First-principles data

MgHg2S3 [Cm]
functional: DFT-PBEsol
remark: doubtful: it relaxed to a cell whose proportions differ from the given one's by over 8%
volume: 24.3 Å³ per atom

sphalerite-type CdSe, [111] axis strained uniaxially by -1.6%
functional: DFT-r2SCAN
volume: 28.7 Å³ per atom
experimental value: unstrained CdSe (P63mc): volume = 28.05 Å³/atom (diffraction)

monoclinic Zr₂BiAsSe₂ [Cm, no. 8]
functional: DFT (LDA)
volume: 21.5 Å³ per atom

HfTi2Sn [Pmmm]
functional: GAM
volume: 19.4 Å³ per atom

orthorhombic Al₅N₃O₃ [Pmm2, no. 25]
functional: SCAN
volume: 11.2 Å³ per atom

trigonal SnGe₃ [P3m1, no. 156], [112̄0] axis strained uniaxially by -2%
functional: DFT (LDA)
volume: 24.7 Å³ per atom

orthorhombic Ni₃Zn₂Al [Cmmm, no. 65]
functional: PET-OMat-S (machine-learned potential)
volume: 12.0 Å³ per atom

monoclinic Ba₂YTaO₆ [C2/m, no. 12]
functional: DFT-r2SCAN
volume: 15.1 Å³ per atom

rhombohedral Ti₂RhN [R3̄m, no. 166]
functional: BEEF-vdW
volume: 12.6 Å³ per atom

AlBiTe2 [C2/c]
functional: DFT-HSE06
volume: 31.0 Å³ per atom

orthorhombic RhPt₂Zn [Cmmm, no. 65], -1.5% equibiaxial strain in (001)
functional: DFT-r2SCAN
volume: 14.1 Å³ per atom

triclinic SiO₂ [P1, no. 1]
functional: HISS
volume: 17.0 Å³ per atom
experimental value: volume = 14.74 Å³/atom (diffraction)

orthorhombic Nb₃Fe₃Ni₃InGa₂ [Imm2, no. 44]
functional: MACE-MPA-0 (machine-learned potential)
volume: 13.8 Å³ per atom

WMo2Pt [Ama2]
functional: DFT-r2SCAN
volume: 15.5 Å³ per atom

cubic InPdF₃ [Pm3̄m, no. 221]
functional: SevenNet-0 (machine-learned potential)
volume: 16.1 Å³ per atom

Ge5Si3C6 [Cm]
functional: PET-MAD-S 1.6 (machine-learned potential)
volume: 12.7 Å³ per atom